DFT results

At the DFT-PBEsol level, Ta₂VO₆ (space group P4₂/mnm) ((100) biaxial strain, ε = -1%) (remark: not the ground state) shows a volume of 11.2 Å³ per atom. As measured, unstrained Ta2VO6 (P42/mnm) has a volume of 11.05 Å³/atom (diffraction).
According to DFT-PBEsol, YGaSnSi (space group P4/mmm) ((110) biaxial strain, ε = +3%) has a volume of 21.4 Å³ per atom.
At the DFT (r2SCAN) level, Ta2Ru (space group C2/m) (-2.4% uniaxial strain along [100]) shows a longest distance from Ru to its first shell of neighbours of 3.300 Å and a mean transverse strain of 0.775 %.
At the SCAN level, CdMg₄S₃Te₂ (space group Imm2) shows a hole mass (harmonic mean over directions) of 0.591 m_e.
At the SevenNet-0+D3(BJ) (machine-learned potential) level, Ag₂MnWO₆ (space group R3) shows an elastic constant C44 of 4.37 GPa and a Poisson's ratio (Hill average) of 0.427.
According to DFT-PBEsol, Pb5SSe2Te2 (space group R-3m) (R-3m order with 43% unlike pairs) has an energy of formation of -0.47 eV per atom.
At the DFT (r2SCAN) level, PbCd2SeTe2 (space group P3m1) (at 1 GPa) shows a hole mass (harmonic mean over directions) of 0.360 m_e.
At the r²SCAN+rVV10 level, HgBi₂O₄ (space group C2/m) (remark: doubtful: it relaxed to a cell whose proportions differ from the given one's by over 8%) shows a hole mass (harmonic mean over directions) of 1.484 m_e.